DFT results

Calculations on Na2GaAlO4 in I-4 with WC yield a formation energy of -2.33 eV per atom.

With PBEsol, we obtain for WRu2Ir in P4/mmm an elastic Debye temperature of 472.5 K.

Calculations on Ba6STeSe4 in C2/m with PBEsol yield a lowest optical phonon at the zone centre (negative if imaginary) of 62.53 cm⁻¹, a mean electronic relative permittivity of 5.579 and a long-wavelength refractive index (mean over directions) of 2.362.

With PBEsol, we obtain for ordered K1.5Rb0.5CuSb in Pm a formation energy of -0.27 eV per atom.

Calculations on V2ZnN in R-3m with r2SCAN yield a resistivity times mean free path, ρλ (in the basal plane) of 12.64 10⁻¹⁶ Ω m² and a resistivity times mean free path, ρλ (along c) of 9.669 10⁻¹⁶ Ω m².

With AM05, we obtain for Ti2CuZn in Cmmm a density of states within about 0.4 eV of the Fermi level of 1.198 states/eV per atom, a spin polarisation near the Fermi level of -2.90 % and a largest spin moment on one atom of 0.161 μB.

Calculations on NbPdAl in P6_3/mmc with r2SCAN yield a density of states within about 0.2 eV of the Fermi level of 0.646 states/eV per atom, a Drude plasma energy (mean over directions) of 5.089 eV, a Drude plasma energy (in the basal plane) of 3.503 eV, a Drude plasma energy (along c) of 7.291 eV, a resistivity times mean free path, ρλ (mean over directions) of 10.03 10⁻¹⁶ Ω m² and a resistivity times mean free path, ρλ (in the basal plane) of 17.71 10⁻¹⁶ Ω m².

With PET-OMat-S (machine-learned potential), we obtain for ordered Hf0.25Zr0.25Ti0.5Si in Pm a volume of 16.2 Å³ per atom.

Calculations on marcasite-type iron diselenide in Pnnm (+2% biaxial strain in the (010) plane) with PET-OMAD-S (machine-learned potential) yield a mean lattice thermal conductivity at 300 K of 20.58 W/(m K) and a mean lattice thermal conductivity at 300 K with a single isotope of each element of 23.76 W/(m K). In the lab, unstrained FeSe2 (Pnnm) shows a thermal conductivity of 7.96 W/(m K) (polycrystal, 99.7% dense, 300 K, less the electrons' part, laser flash).

With PBEsol, we obtain for CdPbSn2S3Se in Pm a shear modulus (Hill average) of 15.04 GPa, a Young's modulus (Hill average) of 40.12 GPa, a Poisson's ratio (Hill average) of 0.334, a longitudinal speed of sound in a polycrystal of 3.094 km/s, a transverse speed of sound in a polycrystal of 1.546 km/s and an elastic Debye temperature of 178.7 K.

With PBEsol, we obtain for MnAl2 in P6/mmm (remark: not the ground state) a lowest optical phonon at the zone centre (negative if imaginary) of -156.9 cm⁻¹.

Calculations on NiCu5 in P2/m with r2SCAN+rVV10 yield a volume of 11.1 Å³ per atom.

Calculations on BaSr5SSe3Te2 in Cm (-0.8% uniaxial strain along [100]) with r2SCAN+D4 yield an energy relative to the unstrained cell of 0.549 meV/atom and a uniaxial stress, positive in tension of -0.669 GPa.

Calculations on LaCu3B in Pm-3m with HSE06 yield a formation energy of 0.00 eV per atom.

Calculations on MgHg2S3 in Cm with PBEsol (remark: doubtful: it relaxed to a cell whose proportions differ from the given one's by over 8%) yield a computed band gap of 0.54 eV.

Calculations on VMoN2 in Amm2 with PET-OMat-S (machine-learned potential) yield a bulk modulus of 351 GPa.